Calculated properties

β-Si3N4, at 9 GPa | DFT-PBEsol | lowest optical phonon at the zone centre (negative if imaginary) 166.2 cm⁻¹ | mean lattice thermal conductivity at 300 K 132.4 W/(m K) | lattice thermal conductivity across the c axis at 300 K 85.92 W/(m K) | lattice thermal conductivity along the c axis at 300 K 225.5 W/(m K) | mean lattice thermal conductivity at 300 K with a single isotope of each element 137.3 W/(m K); vs measured: Si3N4 (P63/m) at ambient pressure: thermal conductivity 30 W/(m K) (ceramic, hot-pressed with sintering aids), thermal conductivity 69 W/(m K) (in the basal plane, 300 K); Si3N4 (β, P63/m) at ambient pressure: thermal conductivity 180 W/(m K) (along c, individual grain in sintered ceramic, thermoreflectance microscopy)
monoclinic MgTl2Cl4 [C2/m] | DFT-r2SCAN | volume 26.7 Å³/atom
trigonal BaTa2O6 [P-31m] | TPSS | formation energy -3.02 eV/atom
orthorhombic Ga3AlP2Bi2 [Amm2] | DFT-PBEsol | shear modulus (Hill average) 28.35 GPa | Young's modulus (Hill average) 73.04 GPa | Poisson's ratio (Hill average) 0.288 | longitudinal speed of sound in a polycrystal 4.037 km/s | transverse speed of sound in a polycrystal 2.203 km/s | elastic Debye temperature 248.7 K
trigonal Ga4NP2Sb [P3m1], -2% uniaxial strain along [1-100] | r2SCAN+rVV10 | density of states within about 0.2 eV of the Fermi level 0.105 states/eV per atom
InScCu4 [F-43m] | MACE-MPA-0 (machine-learned potential) | lowest optical phonon at the zone centre (negative if imaginary) 86.22 cm⁻¹
tetragonal TiRu4Zn2Ge [P4/mmm] | HSEsol | theoretical band gap 0.00 eV
tetragonal Hf6ZrTiPd4 [I4mm] | DFT-r2SCAN | density of states within about 0.4 eV of the Fermi level 0.649 states/eV per atom | highest zone-centre vibration of the computed cell 228.8 cm⁻¹ | energy of mixing from Hf3TiPd2 and Hf3ZrPd2 in the P4mm structure 6.245 meV/atom
hexagonal Ge3As4 [P63/m] | DFT-r2SCAN | density of states within about 0.4 eV of the Fermi level 0.215 states/eV per atom
trigonal CMn2 [P-3m1], on the lattice of CV2 | DFT-r2SCAN | net magnetic moment 1.77 μB/atom
orthorhombic Na2HgSiS2Se2 [Fmm2] | DD-PBE0 | theoretical smallest direct gap 2.522 eV
orthorhombic BaAlGaSe4 [Ama2], +3% uniaxial strain along [001], other dimensions held | GLLB-SC | theoretical smallest direct gap 4.202 eV
trigonal ordered Sn0.125Ge0.125Si0.75 [P3m1] | DFT (LDA) | volume 21.3 Å³/atom
MgPt4ZnSb [P4/mmm] | DFT-PBEsol | elastic constant C33 217.3 GPa | elastic constant C44 60.70 GPa | Poisson's ratio (Hill average) 0.339 | longitudinal speed of sound in a polycrystal 4.183 km/s | transverse speed of sound in a polycrystal 2.067 km/s | elastic Debye temperature 271.0 K
K2Li4LaAcAs4 [C2/m] | HISS+SOC | theoretical smallest direct gap 1.611 eV
Ru2CuAl [Fm-3m] | DFT-r2SCAN | formation energy -0.10 eV/atom